Calculated properties

LAK predicts that ZrTaNb2N4 [P3m1] ((0001) in-plane biaxial strain of +2.4%, no out-of-plane cell relaxation) has an electronic density of states near the Fermi level (within about 0.2 eV) of 0.266 states/eV per atom. PBE+U gives LiVP2O7 [P21] an average volume per atom of 12.4 A^3/atom. BLYP gives FeCoPdMn [Pmmm] a magnetic moment per atom of 1.39 μB/atom. PET-OMat-S (machine-learned potential) gives InAlPSb [Pmm2] a bulk modulus B of 53 GPa. GW (G₀W₀@PBEsol) gives Sc2Te2ClI [P3m1] a theoretical band-gap energy of 1.89 eV. rSCAN gives cubic perovskite SrTiO3 an average volume per atom of 12.0 A^3/atom. Experiment gives SrTiO3 (Pm-3m) a volume of 11.91 Å³/atom (diffraction). PET-MAD-S 1.6+D3(BJ) (machine-learned potential) predicts that CdZn2O3 [I-4m2] (+1.5% biaxial strain in the (001) plane) has an average volume per atom of 13.0 A^3/atom. PBEsol gives Ba2LaAg5Se6 [C2/m] a density of 6.691 g/cm3, a mean nearest-neighbour (NN) spacing of 2.718 angstrom, a cell length a of 14.21 angstrom, a lattice parameter b of 4.399 angstrom, a unit cell dimension c of 11.34 angstrom and an angle β between the conventional lattice vectors a and c of 92.34 °. rev-vdW-DF2 predicts that Fe3Ni3Se8 [C2/m] ((001) in-plane biaxial strain of -4.5%) has an electronic density of states near the Fermi level (within about 0.4 eV) of 0.745 states/eV per atom, a spin polarization near EF of -6.84 % and a largest single-site spin moment (m_max) of 0.558 Bohr magnetons. GFN1-xTB (tight binding) predicts that WMoSe4 [C2/m] has a hole effective mass (harmonic mean over directions) of 1.123 m₀. PBEsol gives Y2ScAlO6 [P4/mmm] (pressure: 10 GPa) a cell length a of 5.297 angstrom, a unit cell dimension c of 3.806 angstrom, a density of 5.376 g/cm3, a mean nearest-neighbour (NN) spacing of 1.994 angstrom and an average Y-site bond length (12 nearest neighbors) of 2.664 angstrom. SevenNet-l3i5 (machine-learned potential) gives TiMoN [P3m1] a min. optical phonon freq. at Γ (imag. as negative) of 167.4 cm-1. PBE+D3(BJ) predicts that In4S3Te3 [C2/m] (remark: doubtful: the result may have an error that comes from the set-up or the analysis) has a first-shell ⟨d⟩ at the In site of 2.767 angstrom. PBEsol predicts that Mn2PdSSe2 [P3m1] (cell parameters taken from Mn2NiSSe2) has an electronic density of states near the Fermi level (within about 0.2 eV) of 0.465 states/eV per atom, a spin polarization near EF of 13.49 % and a largest single-site spin moment (m_max) of 3.571 Bohr magnetons. EAM (force field) predicts that CoCu3 [Pmm2] (remark: without LO-TO splitting) has a highest Γ-point phonon frequency of 277 cm-1. MACE-MPA-0 (machine-learned potential) gives BiScO3 [R3m] an E − E(R3c) of 27.76 meV/atom. PBEsol gives CoNi2GeSi2 [Pm] ((001) in-plane biaxial strain of -1.5%) an average volume per atom of 11.6 A^3/atom. r2SCAN predicts that Hf3ZrO8 [P-42m] ((001) in-plane biaxial strain of -2.4%) has an average volume per atom of 10.6 A^3/atom. PBEsol predicts that Al2Se3 [R3] (+2.25% biaxial strain in the (0001) plane) has a CBM effective mass of 0.17 m₀. PBEsol predicts that WMnCo2P2 [Pmn21] (+3% biaxial strain in the (100) plane) has a maximum first-shell Co–neighbour separation r_max of 2.324 angstrom and a perpendicular strain ε⊥ along the (100) normal of -3.352 %. PBEsol gives InGaP2 [P3m1] (cell parameters taken from InGaAs2) (remark: doubtful: the gap is so narrow that the bands may be crossed or inverted) a theoretical band-gap energy of 0.07 eV. When unstrained InGaP2 (phase not stated) is measured, the band gap is 1.8 eV. PET-OMat-S (machine-learned potential) gives HfZrO4 [P-4m2] a min. optical phonon freq. at Γ (imag. as negative) of 73.49 cm-1. MACE-MPA-0 (machine-learned potential) gives LiReSbBi [I4/mmm] an average volume per atom of 22.3 A^3/atom. mBJ predicts that ZrGeSiO6 [P2] (pressure: 5 GPa) has a theoretical band-gap energy of 6.76 eV.